Calculated properties

TPSS predicts that CaF2 (space group No. 225) (-0.5% biaxial strain in the (001) plane) has a theoretical band-gap energy of 7.99 eV. Experiment gives unstrained CaF2 (Fm-3m) a band gap of 12.0 eV (298 K).

PBE predicts that TiAl (space group No. 187) (1 + 1 superlattice) has a theoretical band-gap energy of 0.00 eV. Experimentally, TiAl (P4/mmm) has a band gap of 0 eV (metallic, no gap).

PBE0@PBE gives hexagonal Na3Sb (space group No. 194) (+2% biaxial strain in the (0001) plane, other dimensions held) a theoretical band-gap energy of 1.51 eV. Experimentally, Na3Sb (hexagonal, Na3As type, P63/mmc) has a band gap of 1.1 eV (n-type).

r2SCAN+D3(BJ) gives BeZnSTe (space group No. 160) a theoretical band-gap energy of 1.34 eV.

AM05 gives half-Heusler TiCoSb (space group No. 216) a theoretical band-gap energy of 1.16 eV.

HSEsol gives antifluorite K2Se a theoretical band-gap energy of 3.03 eV.

PBE gives HgMgBi (space group No. 129) a theoretical band-gap energy of 0.00 eV.

HSE06 predicts that InAs (space group P63mc) (on the lattice of InSb) has a theoretical band-gap energy of 0.00 eV. When unstrained InAs (phase not stated) is measured, the band gap is 0.36 eV (direct, approximate value).

r2SCAN predicts that Ta2TiC3 (space group No. 71) has a theoretical band-gap energy of 0.00 eV.

HSE06@PBE predicts that antifluorite Na2Te (-1% uniaxial strain along [001]) has a theoretical band-gap energy of 2.82 eV.

LDA (VWN) predicts that TiTaCu2 (space group P-6m2) has a theoretical band-gap energy of 0.00 eV.

PBEsol predicts that WGeC2 (space group No. 160) has a theoretical band-gap energy of 0.00 eV.

GW (G0W0@PBE) predicts that 3C-SiC (space group No. 216) (at 15 GPa) has a theoretical band-gap energy of 2.20 eV. When SiC (3C, F-43m) at ambient pressure is measured, the band gap is 2.2 eV (bulk).

GW (G0W0@PBE) predicts that antifluorite Rb2S (space group No. 225) has a theoretical band-gap energy of 3.59 eV.

HSE06@PBE gives wurtzite MgS (space group No. 186) a theoretical band-gap energy of 4.49 eV.

r2SCAN+rVV10 gives 3R-WSe2 a theoretical band-gap energy of 1.16 eV. In experiments on WSe2 (P63/mmc), the band gap is 1.16 eV (single crystal, indirect, photocurrent spectroscopy).